Computed values

BeS (space group P-3m1)
functional: rev-vdW-DF2
volume per atom: 15.7 A^3/atom

tetragonal MgLiCsS2 (space group I-4m2)
functional: LAK
volume per atom: 25.1 A^3/atom

orthorhombic tungsten diphosphide (space group Cmc2_1), -1% equibiaxial strain in (100)
functional: PBEsol
volume per atom: 14.3 A^3/atom
measured: unstrained WP2 (Cmc21): volume = 14.64 Å³/atom (diffraction)

cubic RaRbF6 (space group Pm-3)
functional: PET-MAD-S 1.6 (machine-learned potential)
volume per atom: 15.6 A^3/atom

cubic AlLiK2H6, external pressure of 3 GPa
functional: r2SCAN
volume per atom: 10.9 A^3/atom

rhombohedral YAg2CsCl6 (space group R-3)
functional: r²SCANh+SOC
volume per atom: 33.6 A^3/atom

InGa5Sb6 (space group R3)
functional: MS-PBEl
volume per atom: 30.3 A^3/atom

tetragonal AgCu2W (space group P4/mmm)
functional: PBEsol
volume per atom: 13.8 A^3/atom

rhombohedral ordered InSe0.75S0.25 (space group R3m), uniaxial [11-20] strain of -1%
functional: HSE06+D3(BJ)
volume per atom: 27.3 A^3/atom

monoclinic ScSb3SeTe5 (space group Pm)
functional: HSE06+D3(BJ)
volume per atom: 29.1 A^3/atom

tetragonal Al5TaTi2 (space group I4/mmm)
functional: LDA
volume per atom: 15.3 A^3/atom

tetragonal La2AsN (space group P4/mmm)
functional: PET-OMat-S (machine-learned potential)
volume per atom: 24.7 A^3/atom

Ti4Zn (space group I4/mmm), -1.2% biaxial strain in the (100) plane
functional: r²SCAN+D3(BJ)-ATM
volume per atom: 16.1 A^3/atom

monoclinic BeHgS2 (space group Cm)
functional: HSE06
volume per atom: 19.2 A^3/atom

orthorhombic SnHgAg2S2Te2 (space group Fmm2)
functional: MACE-MPA-0+D3(BJ) (machine-learned potential)
volume per atom: 28.6 A^3/atom

orthorhombic PdY (space group Cmcm)
functional: r2SCAN
volume per atom: 22.3 A^3/atom

triclinic TlHSnF6 (space group P1)
functional: SevenNet-0 (machine-learned potential)
volume per atom: 17.5 A^3/atom

orthorhombic Co2Mn2YLaSb4 (space group C222)
functional: PBEsol
volume per atom: 20.2 A^3/atom

orthorhombic Cu2AgAsS4 (space group Pmn2_1)
functional: PBEsol
volume per atom: 18.9 A^3/atom

tetragonal Zn2MgCdTe4 (space group I-4)
functional: LDA
volume per atom: 30.2 A^3/atom

tetragonal In3IrLa (space group I4mm)
functional: vdW-DF-C09
volume per atom: 24.0 A^3/atom

Pt3Au (space group Cmmm)
functional: EAM (force field)
volume per atom: 15.5 A^3/atom

rhombohedral Cu3Rh2 (space group R-3m), +0.5% equibiaxial strain in (0001)
functional: PBEsol
volume per atom: 12.5 A^3/atom

Ti4RhPd (space group P4/mmm), -1% biaxial strain in the (001) plane
functional: PBEsol
volume per atom: 15.1 A^3/atom

LiBaTlSb2 (space group I-4m2)
functional: PET-OMat-S (machine-learned potential)
volume per atom: 32.2 A^3/atom

PbSn5S6 (space group C2/m)
functional: PBEsol
volume per atom: 24.0 A^3/atom

rhombohedral Al7N2P5 (space group R3m)
functional: SevenNet-l3i5 (machine-learned potential)
volume per atom: 17.5 A^3/atom

trigonal KNaSeS (space group P3m1)
functional: MACE-MPA-0 (machine-learned potential)
volume per atom: 30.3 A^3/atom

monoclinic Sr3Ba3P3ICl2 (space group Cm), -1.2% equibiaxial strain in (001)
functional: r2SCAN
volume per atom: 34.1 A^3/atom

monoclinic HgTi2I2Br2 (space group C2/m)
functional: PBEsol
volume per atom: 28.9 A^3/atom

cubic Mn4PtCo3 (space group Im-3m)
functional: PBEsol
volume per atom: 12.1 A^3/atom

rhombohedral TlSr2IO6 (space group R3)
functional: PBEsol
volume per atom: 16.8 A^3/atom